We ran r²SCAN on MnCo5Ga4 (#12) and found that its magnetization M is 0.00 μB per atom.
We ran r²SCAN on Sc2ZnGa5 (#123) and found that its modulus of rigidity (G) is 63 GPa and its Young modulus is 153 GPa.
When Fe4AlSi3 (#123) is calculated with r²SCAN, the ρ is 6.69 g/cm3, the ΔE vs. competing phases is 1 meV atom⁻¹, the E_coh per atom is 4.83 eV atom⁻¹ and the DOS at the Fermi level is 0.26 per eV per atom.
We ran r2SCAN+rVV10 on In2Bi (#194) and found that its magnetization M is 0.00 μB per atom.
We ran r2SCAN+rVV10 on ordered Sn0.125Si0.875 (#215) and found that its ρ is 3.03 g/cm3, its ΔE vs. competing phases is 78 meV atom⁻¹ and its E_coh per atom is 4.57 eV atom⁻¹.
When BaTe2O6 (#63) is calculated with HSE06, the computed energy gap is 3.33 eV.
When Mg2Ga2Se4S (#164) is calculated with HSE06, the computed energy gap is 1.63 eV.
We ran DD-r2SCANH with spin-orbit coupling on K2CuTaSe4 (#70) and found that its computed energy gap is 3.57 eV.
When Sc2BiSe (R-3m) is calculated with GGA-PBEsol, the bulk modulus B is 76 GPa.
When Fe3Pt (#225) is calculated with r²SCAN, the largest site-resolved magnetic moment is 3.15 μB, the μ_0M_s is 2.11 T, the abs(P(EF)) is 53 % and the min(E_non-FM) − EFM is 191 meV per magnetic atom. Measurements on Fe0.75Pt0.25 (Pm-3m) find a saturation moment per atom of 2.15 μB. Measurements on Fe3Pt (Cu3Au type, Pm-3m) find an ordered moment of 2.7 μB (for Fe, 4.2 K, atomically ordered).
We ran r²SCAN on CaCu4P2 (#136) and found that its modulus of rigidity (G) is 62 GPa and its Young modulus is 157 GPa.
When La2NiRh2 (#64) is calculated with r²SCAN, the bulk modulus B is 103 GPa.
When Ba15Zr4Ti12GeO48 (#8) is calculated with HSE06, the computed energy gap is 3.25 eV.
When an Ag2MgGeTe4(102) slab (#121) is calculated with r²SCAN, the surface energy is 0.31 J/m^2.
We ran r²SCAN on Ti3AlN (#63) (species: O2) and found that its energy released on O2 uptake is 10.79 eV per molecule and its O2 mass uptake (step 1) is 4.3 %.
We ran HSE06 on GdBiBr6 (#5) and found that its computed minimum direct band gap is 4.43 eV.